Simulation summary

When unstrained Cd0.5Hg0.5O (C2/m) is measured, the volume is 15.04 Å³/atom (diffraction). When tetragonal ordered Cd0.5Hg0.5O (P4/mmm) (ε_biax = +0.8% in the (001) plane) is calculated with GGA-PBE, the V/N is 14.3 Å³ per atom. When monoclinic WMo2S6 (Cm) (+0.75% uniaxial deformation along [010]) is calculated with MACE-MPA-0+D3(BJ) (machine-learned potential), the V/N is 17.7 Å³ per atom. Experimentally, Ba2CoSi2O7 (P-421m) has a volume of 14.85 Å³/atom (293 K, diffraction). When tetragonal Ba2CoSi2O7 is calculated with PBE+U, the V/N is 15.7 Å³ per atom. We ran PET-MAD-S 1.6+D3(BJ) (machine-learned potential) on hexagonal Be2LuN2Cl (P-6m2) and found that its V/N is 11.1 Å³ per atom. We ran GGA-PBE on orthorhombic ordered Na0.25Cs0.75H (Pmmm) and found that its V/N is 28.7 Å³ per atom. In experiments on K4ZnP2 (R-3m), the volume is 34.53 Å³/atom (diffraction). We ran revPBE on rhombohedral K4ZnP2 (R-3m) and found that its V/N is 35.5 Å³ per atom. When unstrained SiC (R3m) is measured, the volume is 10.33 Å³/atom (diffraction). We ran GGA-PBE on 4H-SiC (ε_biax = -2.4% in the (0001) plane) and found that its V/N is 10.0 Å³ per atom. We ran GGA-PBEsol on trigonal ordered Cd0.5Hg0.5Te (P3m1) (-2% uniaxial deformation along [11-20]) and found that its V/N is 34.0 Å³ per atom. In the lab, Si (Fd-3m) shows a volume of 20.02 Å³/atom (diffraction). We ran GFN1-xTB (tight binding) on beta-tin Si (I41/amd) and found that its V/N is 16.8 Å³ per atom. When MgCd2Te3 (Imm2) is calculated with GGA-PBEsol, the V/N is 33.9 Å³ per atom. When tetragonal LaLiGa3 (I-4m2) is calculated with PET-MAD-S 1.6 (machine-learned potential), the V/N is 19.8 Å³ per atom. We ran GGA-PBE on monoclinic Ag6STeI2 (C2) (-1.5% uniaxial deformation along [001]) and found that its V/N is 26.9 Å³ per atom. When Ga3NP2 (P3m1) is calculated with rSCAN, the V/N is 17.5 Å³ per atom. Experimentally, TiFeO3 (R-3) has a volume of 10.53 Å³/atom (diffraction). We ran GGA-PBEsol on orthorhombic TiFeO3 (Cmcm) and found that its V/N is 9.5 Å³ per atom. We ran PET-OMat-S (machine-learned potential) on rhombohedral Mg2AsBr (R3m) (under 8 GPa) and found that its V/N is 23.7 Å³ per atom. As measured, TiO2 (P21/c) at ambient pressure has a volume of 8.68 Å³/atom (diffraction). When baddeleyite TiO2 (under 8 GPa) is calculated with PET-MAD-S 1.6 (machine-learned potential), the V/N is 9.3 Å³ per atom. We ran GGA-PBE on trigonal Al3P2As (P3m1) (+0.5% uniaxial deformation along [0001]) and found that its V/N is 21.8 Å³ per atom. When GeSi3 (P3m1) is calculated with GFN1-xTB (tight binding), the V/N is 22.6 Å³ per atom. When monoclinic ordered In0.75Al0.25P (Cm) is calculated with GGA-PBE, the V/N is 24.8 Å³ per atom. We ran PET-OMAD-S (machine-learned potential) on trigonal NbSi7C4Ge4 (P3m1) and found that its V/N is 14.6 Å³ per atom. We ran PET-OMat-S (machine-learned potential) on orthorhombic Ag2Cd (Immm) (ε_biax = -1.2% in the (001) plane) and found that its V/N is 18.7 Å³ per atom. When cubic TiTaCu2 (Fm-3m) is calculated with revPBE, the V/N is 15.1 Å³ per atom. Experimentally, HfPt (Pm-3m) has a volume of 16.85 Å³/atom (diffraction). When CrB-type HfPt is calculated with r²SCAN, the V/N is 18.5 Å³ per atom. In experiments on CuInSe2 (I-42d), the volume is 24.30 Å³/atom (293 K, diffraction). When alpha-CuInSe2 is calculated with r²SCAN, the V/N is 24.6 Å³ per atom. When orthorhombic Fe2CoNiB2 (Pma2) (ε_biax = +0.5% in the (001) plane) is calculated with GGA-PBEsol, the V/N is 8.6 Å³ per atom. In the lab, unstrained NaH2N (Fddd) shows a volume of 11.79 Å³/atom (diffraction). When α-NaH2N (Fddd) (+4.5% uniaxial strain along [001]) is calculated with GGA-PBEsol, the V/N is 11.5 Å³ per atom. We ran PET-MAD-S 1.6 (machine-learned potential) on rhombohedral ordered Cd0.5Hg0.5S0.5Se0.5 (R3m) (under 1 GPa) and found that its V/N is 27.0 Å³ per atom. We ran MACE-MPA-0 (machine-learned potential) on tetragonal MoH (P42/mmc) and found that its V/N is 9.5 Å³ per atom. When rhombohedral Li2Si (R-3m) is calculated with GGA-PBE, the V/N is 17.0 Å³ per atom. We ran GGA-PBEsol on trigonal PdNi2 (P-3m1) (-1% uniaxial deformation along [0001]) and found that its V/N is 12.0 Å³ per atom. Experiment gives LiGe (I41/a) a volume of 17.23 Å³/atom (293 K, diffraction). When LiGe (Immm) is calculated with r²SCAN, the V/N is 19.8 Å³ per atom. We ran vdW-DF-cx on B2 TaMo and found that its V/N is 16.4 Å³ per atom.